1. Sr2Ca2AsBiO [I4mm, no. 107]: DFT (LDA) computed direct gap E_g,dir 1.009 eV
2. CuNCO [Cm, no. 8], uniaxial strain ε = +2.4% along [010]: r2SCANh computed direct gap E_g,dir 3.808 eV
3. C18H10Cl2 [P-1], at 6 GPa: GW (G0W0@PBE) computed direct gap E_g,dir 1.954 eV
4. chalcopyrite silver indium sulfide, biaxially strained by +1.5% in the (001) plane: DFT-PBEsol computed direct gap E_g,dir 0.228 eV [measured: unstrained AgInS2 (chalcopyrite, I-42d): band gap = 1.87 eV (direct)]
5. C6H16ClN [P31c], at 2 GPa: rVV10 computed direct gap E_g,dir 6.148 eV
6. Ba4YSbO8 [Cmmm]: DFT-r2SCAN computed direct gap E_g,dir 3.837 eV
7. TeBiCl [P3m1, no. 156]: HSE06+D3 computed direct gap E_g,dir 1.996 eV, Hill shear modulus 10.51 GPa, Young's modulus (Voigt–Reuss–Hill average) 26.26 GPa, stiffness matrix element C11 54.74 GPa, stiffness matrix element C12 14.07 GPa, stiffness matrix element C13 7.83 GPa [measured: TeBiCl (polar hexagonal layered, P63mc): band gap = 0.7 eV (optical spectroscopy)]
8. Sr2GeS4 [P21/m]: B3LYP computed direct gap E_g,dir 3.895 eV
9. SrGe2I6 [C2/m, no. 12]: B3LYP computed direct gap E_g,dir 3.522 eV
10. RaAg2SiS4 [I222, no. 23], in the RaAg2SiSe4 lattice: PBE0 computed direct gap E_g,dir 3.482 eV
11. AlIn2GaP3Sb [Pm, no. 6]: TASK computed direct gap E_g,dir 1.368 eV
12. ZrTiSe2S2 [P2/m, no. 10]: SCAN+rVV10 computed direct gap E_g,dir 0.418 eV
13. zinc gallium selenide [Fd-3m, no. 227], uniaxial strain ε = -1.5% along [110]: DFT-HSE06 computed direct gap E_g,dir 1.531 eV, E(ε) − E(0) 1.336 meV per atom, axial stress under uniaxial loading (tensile positive) -1.252 GPa [measured: unstrained ZnGa2Se4 (defective stannite, I-42m): band gap = 2.32 eV (single crystal, 298 K, optical absorption)]
14. beta-NaFeO2-type magnesium silicon nitride, uniaxial strain ε = -0.8% along [001]: DFT-PBEsol computed direct gap E_g,dir 4.513 eV [measured: MgSiN2 (Pna21): smallest direct gap = 6.35 eV (film, optical transmittance)]
15. In2Cu2Hf2Se5S [Pm, no. 6], uniaxial strain ε = -1.5% along [100]: DFT-HSE06 computed direct gap E_g,dir 0.921 eV
16. TaMnCoAl [F-43m], +2.4% biaxial strain in the (110) plane: HSE03 computed direct gap E_g,dir 0.950 eV
17. AlSiO3 [P-31m], +1.5% biaxial strain in the (0001) plane: QSGW computed direct gap E_g,dir 9.159 eV
18. PbHgSSe [Cm, no. 8]: DFT-HSE06 computed direct gap E_g,dir 1.513 eV
19. GaAl4BP6 [P3m1, no. 156], in the GaAl4BAs6 lattice: DFT-HSE06 computed direct gap E_g,dir 1.388 eV
20. CH7N7O4 [Pc, no. 7]: HSE06+D3(BJ) (remark: doubtful: the cell isn't fully relaxed) computed direct gap E_g,dir 4.153 eV, hole effective mass (harmonic mean over directions) 5.166 m_e
21. BaF2 [P63/mmc]: TPSSh computed direct gap E_g,dir 7.416 eV, median photon energy hν for optical transitions 14.33 eV [measured: BaF2 (Fm-3m): smallest direct gap = 11.0 eV (far-UV reflectance)]
22. CsNa2TaSe3O [Cm, no. 8], pressure: 3 GPa: RS-DDH computed direct gap E_g,dir 4.205 eV
23. AlGaS2Se [Cmc21, no. 36], biaxially strained by +1.6% in the (010) plane, cell otherwise fixed: mTASK computed direct gap E_g,dir 3.744 eV
24. Sn3PbO8 [Pm, no. 6], biaxially strained by -2% in the (001) plane: DFT-HSE06 computed direct gap E_g,dir 2.104 eV, median photon energy hν for optical transitions 9.311 eV
25. Al4PAsSb2 [I-42m]: DFT-HSE06 computed direct gap E_g,dir 1.642 eV
26. BaMg2Si2O7 [C2/c, no. 15], uniaxial strain ε = -1% along [100]: DD-r2SCANH computed direct gap E_g,dir 8.737 eV
27. zirconium molybdate [P-3m1, no. 164], pressure: 1.5 GPa: SCAN+rVV10 computed direct gap E_g,dir 3.616 eV
28. La3Au3Bi2AsH3 [R3]: HSEsol computed direct gap E_g,dir 0.949 eV, hole effective mass (harmonic mean over directions) 0.200 m_e
29. Tl4C2SeS5 [C2, no. 5]: DFT-HSE06 computed direct gap E_g,dir 2.567 eV
30. orthorhombic germanium selenide, biaxially strained by -3% in the (001) plane: rev-vdW-DF2 computed direct gap E_g,dir 0.891 eV [measured: unstrained GeSe (orthorhombic layered, Pnma): smallest direct gap = 1.21 eV (300 K, photoreflectance)]
31. K2GeBr4 [I4/mmm, no. 139]: MS0 computed direct gap E_g,dir 1.297 eV
32. Ga4Al3P2As5 [Imm2, no. 44]: vdW-DF2 computed direct gap E_g,dir 1.313 eV